{"compound": "NaNO3", "space_group": "R32, rhombohedral", "system": "P_{N}, 1 in 9", "method": "PBE0", "calculated maximum bandgap in the neighbourhood of the Fermi energy [eV]": 5.603, "calculated highest occupied to lowest unoccupied eigenvalue gap [eV]": 5.603}
{"compound": "Sc2YLaO6", "space_group": "R3, rhombohedral", "method": "revPBE", "calculated maximum bandgap in the neighbourhood of the Fermi energy [eV]": 4.185, "calculated highest occupied to lowest unoccupied eigenvalue gap [eV]": 4.185}
{"compound": "MoWSe3Te", "space_group": "P3m1, trigonal", "system": "Sb_{Mo}, 1 in 4", "method": "PBE+D3(BJ)", "calculated maximum bandgap in the neighbourhood of the Fermi energy [eV]": 0.207, "calculated highest occupied to lowest unoccupied eigenvalue gap [eV]": 0.000}
{"compound": "stishovite (SiO2)", "space_group": "P42/mnm", "method": "PW91", "calculated maximum bandgap in the neighbourhood of the Fermi energy [eV]": 5.461, "calculated highest occupied to lowest unoccupied eigenvalue gap [eV]": 5.461, "experimental value": "optical gap = 8.75 eV (single crystal, 290 K, optical absorption threshold)"}